Within r²SCAN, the (100) surface of Nb₂CN in Imm2 (9.0 Å film) is found to have a work function φ of 4.01 eV.
A neutral Cuᵢ center in NaLaOSe in R3m (28-atom cell, from the pure elements) was studied in r²SCAN, where its defect formation enthalpy ΔHf equals 2.42 eV.
Within HSE, Pb substituting for In in ScCdInO4 in R3m (1 in 4) is found to have a calculated energy separation between the highest filled and lowest empty states of 0.000 eV.
The (110) surface of Li3As in Fm-3m (10.8 Å film) was studied in GGA-PBE, where its ionization energy equals 3.99 eV.
Within HSE06@PBE, the (010) surface of HfZrO4 in P21/m (7.1 Å film) is found to have a calculated direct gap Eg,dir of 5.639 eV.
Within GGA-PBEsol, a neutral Si_Ge center in Pt₂GeSi in P4mm (32-atom cell) is found to have an average outward movement of the atoms coordinating the defect site of -0.055 angstrom and a largest displacement of a host atom of 0.061 angstrom.
Within PBE0@PBE, a freestanding sheet of InAlSeTe (remark: doubtful) is found to have an ionization energy of 5.71 eV.
The (110) surface of VWSi₄ (vanadium tungsten silicide) in C2/m (5.9 Å film) was studied in r²SCAN, where its surface energy γ equals 2.35 J m⁻².
Within r²SCAN, the (11-20) surface of K4ZnAs2 in R-3m (11.4 Å film) is found to have an electron affinity (EA) of 2.00 eV.
The (110) surface of CsTlClI in P4mm (6.8 Å film) was studied in GGA-PBEsol, where its electron affinity (EA) equals 1.64 eV.
The (010) surface of Fe3CoPdNi in Amm2 (7.4 Å film) was studied in r2SCAN+rVV10, where its net spin moment equals 2.01 μB per atom.
The (100) surface of InGa₂As₃ (indium gallium arsenide) in Imm2 (6.1 Å film) was studied in PBE0@PBE, where its calculated direct gap Eg,dir equals 2.037 eV.
Within GGA-PBE, the (010) surface of Hf₄CN₃ in C2/m (4.8 Å film) is found to have a surface energy γ of 3.10 J m⁻².
A neutral V_O center in spinel cadmium gallium oxide (28-atom cell, from the pure elements) was studied in GGA-PBEsol, where its defect formation enthalpy ΔHf equals 3.85 eV.
Within GGA-PBE, the (0001) surface of β-trisilicon tetranitride (7.3 Å film) is found to have an ionization energy of 5.78 eV.
Au substituting for Zn in Cd3ZnTe4 in P-43m (1 in 4) was studied in SCAN, where its calculated largest energy gap near the Fermi level equals 0.761 eV and its calculated energy separation between the highest filled and lowest empty states equals 0.000 eV.
Within PW91, the (100) surface of Ti₂SiGe₃ in C2 (4.3 Å film) is found to have a DOS within ~0.2 eV of EF of 0.791 states/eV per atom.
Within GGA-PBE, Zr₆CoGa₂ intermetallic in P6̄2m is found to have a calculated band gap Eg of 0.00 eV.
Within GGA-PBEsol, the (112̄0) surface of MgSiO₃ (magnesium metasilicate) in R3c (9.7 Å film) is found to have an electron affinity (EA) of 3.04 eV.
The (010) surface of InGa3AlAs5 in Imm2 (4.1 Å film) was studied in GGA-PBEsol, where its calculated direct gap Eg,dir equals 1.308 eV.
The (112̄0) surface of In₂PSb in P3m1 (8.9 Å film) was studied in r2SCAN+rVV10, where its electron affinity (EA) equals 3.86 eV.
Within PET-OMAD-S (machine-learned potential), Bi2Sb2Te3S3 in Cm (remark: doubtful: it includes the strain energy of another functional's geometry) is found to have a ΔHf of -0.21 eV atom⁻¹.
Au (gold) in Im3̄m was studied in WC, where its ⟨vF⟩ equals 14.05 10⁵ m/s.
Within LDA, α-aluminium oxide in R3̄c is found to have a mean atomic volume of 8.3 Å³/atom. Experiment gives Al2O3 (R-3c) a volume of 8.47 Å³/atom (diffraction).